DFT results

According to r2SCAN+rVV10, LaRh(BO3)2 (#148) has an E_form of -2.5 eV atom⁻¹.
According to DFT-r2SCAN, NaVTeO6 (#74) has an E_form of -1.7 eV atom⁻¹.
According to DFT-r2SCAN, MnZr3N4 (#221) has an E_form of -1.6 eV atom⁻¹.
At the r2SCAN+rVV10 level, CsCrP (P21/m) shows an E_form of -0.4 eV atom⁻¹.
At the r2SCAN+U level, KBaFeRhO6 (F-43m) shows an E_form of -1.7 eV atom⁻¹.
According to DFT-r2SCAN, TiTaN (#157) has an E_form of -1.3 eV atom⁻¹.
According to r2SCAN+rVV10, RbAuSe (#63) has an E_form of -0.8 eV atom⁻¹.
At the DFT-r2SCAN level, Mn3Al (#221) shows an E_form of -0.1 eV atom⁻¹.
According to DFT-r2SCAN, LuYF6 (#225) has an E_form of -4.3 eV atom⁻¹.
At the r2SCAN+rVV10 level, Nb3S4 (#176) shows an E_form of -1.3 eV atom⁻¹.
At the DFT-PBE level, K2LiVO4 (#5) shows an E_form of -2.2 eV atom⁻¹.
At the DFT-r2SCAN level, CsClO4 (P42/nmc) shows an E_form of -0.7 eV atom⁻¹. As measured, CsClO4 (Pnma) has a formation enthalpy of -443 kJ/mol (at 298 K).
According to r2SCAN+D4, (C4H8O2)(C2I4) (#2) has an E_form of -0.1 eV atom⁻¹.
At the r2SCAN+U level, MnPd2F6 (#3) shows an E_form of -1.9 eV atom⁻¹.
At the r2SCAN+rVV10 level, CaBiCl2 (#166) shows an E_form of -2.0 eV atom⁻¹.
According to r2SCAN+U, CoFeReO6 (#102) has an E_form of -1.6 eV atom⁻¹.
At the DFT-PBE level, MnRu2Te (#225) shows an E_form of 0.2 eV atom⁻¹.
According to DFT-PBEsol, RbCu3O2 (#15) has an E_form of -0.7 eV atom⁻¹.
According to DFT-r2SCAN, NaCo4S4 (#87) has an E_form of -0.5 eV atom⁻¹.
According to DFT-r2SCAN, cristobalite-type BPO4 (I-4) has an E_form of -2.5 eV atom⁻¹.
At the DFT-PBE level, CeTiGe (#129) shows an E_form of -0.6 eV atom⁻¹.
According to DFT-PBEsol, zirconia (#12) has an E_form of -3.4 eV atom⁻¹. As measured, ZrO2 (phase not stated) has a formation enthalpy of -1100.6 kJ/mol, or -3.8023 eV/atom (298 K).
According to DFT-PBE, ZrCo2Si5 (#65) has an E_form of -0.5 eV atom⁻¹.
At the DFT-r2SCAN level, PbHf(BO3)2 (#148) shows an E_form of -2.7 eV atom⁻¹.